Within DFT (PBEsol), the (11-20) surface of Ca2SbCl (P3m1) (6.9 Å film) is found to have a computed direct band gap of 1.058 eV. Within PBE0@PBE, the (1 1 0) face of HfSiO4 (I41/amd, tetragonal) (11.7 Å film) is found to have a computed direct band gap of 7.042 eV. SnO2 (P3221, trigonal) was studied in HSE06@PBE, where its computed direct band gap equals 3.482 eV. Experiment gives SnO2 (rutile, P42/mnm) a band gap of 3.8 eV (powder, UV-vis-NIR diffuse reflectance). Within HSE06@PBE, the (0 1 0) face of GeSiN2O (Cc, monoclinic) (11.4 Å film) is found to have a computed direct band gap of 3.746 eV. The (11-20) face of rosiaite-type CaSb2O6 (10.6 Å film) was studied in DFT (PBE), where its computed direct band gap equals 1.806 eV. MoWS3Se (Cm, monoclinic) was studied in HSE06@PBE, where its computed direct band gap equals 1.938 eV. The (11-20) face of Ga3P2As (P3m1, trigonal) (7.8 Å film) was studied in r2SCAN meta-GGA, where its computed direct band gap equals 1.816 eV. Within HSE06@PBE, the (11-20) face of AlBN2 (R3m, rhombohedral) (4.3 Å film) is found to have a computed direct band gap of 2.433 eV. Within DFT (PBEsol), the (010) surface of ottemannite Sn2S3 (Pnma) (3.8 Å film) is found to have a computed direct band gap of 2.170 eV. The (11-20) face of PbMgO3 (R3c, rhombohedral) (10.8 Å film) was studied in HSE06 hybrid DFT, where its computed direct band gap equals 2.066 eV. The (11-20) surface of CuPt-ordered GaAlAs2 (R3m) (8.1 Å film) was studied in WC, where its computed direct band gap equals 1.475 eV. Within HSE06 hybrid DFT, Cu2AlGaO4 (P-3m1) is found to have a computed direct band gap of 4.098 eV. Within DFT (PBE), PtK2C2 (P-3m1, trigonal) is found to have a computed direct band gap of 0.955 eV. An isolated sheet of hexagonal GaS (1 layer) was studied in revPBE+D3, where its computed direct band gap equals 2.807 eV. Experimentally, bulk GaS (P63/mmc) has a smallest direct gap of 2.8 eV (298 K, approximate one-photon absorption edge). Within DFT (PBEsol), the (1 1 0) face of Zn2GeO4 (I-42d, tetragonal) (10.1 Å film) is found to have a computed direct band gap of 1.787 eV. In experiments on bulk Zn2GeO4 (R-3), the band gap is 4.68 eV. An isolated sheet of orthorhombic GeSe (3 layers) was studied in HSE06@PBE, where its computed direct band gap equals 1.350 eV. When GeSe (Pnma) is measured, the smallest direct gap is 1.52 eV (nanostructure, 4 layers, diffuse reflectance). Within HSE06@PBE, an isolated sheet of BiSnSbTe4 (C2/m, monoclinic) (2 layers) is found to have a computed direct band gap of 0.721 eV. The (11-20) face of AlBi2TiO6 (R-3, rhombohedral) (5.5 Å film) was studied in DFT (PBE) (remark: doubtful: the gap is so narrow that the bands may be crossed or inverted), where its computed direct band gap equals 0.434 eV. Within HSE06@PBE, zincblende GaAs is found to have a computed direct band gap of 0.844 eV. In the lab, it shows a band gap of 1.42 eV (zincblende, 300 K, spectroscopic ellipsometry). The (001) surface of SnF2 (P41212) (10.7 Å film) was studied in PBE0@PBE, where its computed direct band gap equals 5.094 eV. The (1 1 0) face of SnSSe (I41md, tetragonal) (5.3 Å film) was studied in HSE06 hybrid DFT, where its computed direct band gap equals 1.960 eV. Within HSE06 hybrid DFT, an isolated sheet of Sc2Se2Te (R-3m, rhombohedral) (2 layers) is found to have a computed direct band gap of 2.337 eV. The (0 1 0) face of GaAlIn4As6 (Cm, monoclinic) (6.3 Å film) was studied in DFT (PBEsol), where its computed direct band gap equals 0.666 eV. An isolated sheet of SnGeSe2 (P21/m, monoclinic) (2 layers) was studied in HSE06@PBE, where its computed direct band gap equals 1.504 eV. The (0 1 0) face of marcasite-type FeSe2 (14.5 Å film) was studied in HSEsol (remark: doubtful), where its computed direct band gap equals 1.270 eV. Within DFT (PBEsol), the (100) surface of CdZn4Se5 (I-4m2) (8.2 Å film) is found to have a computed direct band gap of 1.782 eV. As measured, Cd0.2Zn0.8Se (alloy, zincblende, F-43m) has a band gap of 2.37 eV (film, 300 K, spectroscopic ellipsometry). Within HSE06 hybrid DFT, BN (P-6m2, hexagonal) is found to have a computed direct band gap of 5.806 eV. When BN (hexagonal (layered), P63/mmc) is measured, the smallest direct gap is 6.42 eV (film, 300 K, photocurrent excitation spectroscopy). Within DFT (PBE), the (1 0 0) face of TiZrO4 (Pmma, orthorhombic) (7.8 Å film) is found to have a computed direct band gap of 2.903 eV. Experiment gives bulk TiZrO4 (alloy, Pbcn) a band gap of 3.65 eV (diffuse reflectance at room temperature). An isolated sheet of alpha-MoTe2 (2 layers) was studied in GLLB-SC, where its computed direct band gap equals 1.524 eV. Experimentally, bulk MoTe2 (P63/mmc) has a smallest direct gap of 1.06 eV (spectroscopic ellipsometry). The (11-20) face of Al2PSb (R3m, rhombohedral) (4.1 Å film) was studied in DFT (PBE), where its computed direct band gap equals 1.926 eV. The (0 1 0) face of TiSiN2O (Cc, monoclinic) (5.8 Å film) was studied in HSE06 hybrid DFT, where its computed direct band gap equals 3.149 eV. Within DFT (PBEsol), cubic LiI is found to have a computed direct band gap of 4.360 eV. In experiments on it, the band gap is 6.1 eV (NaCl structure).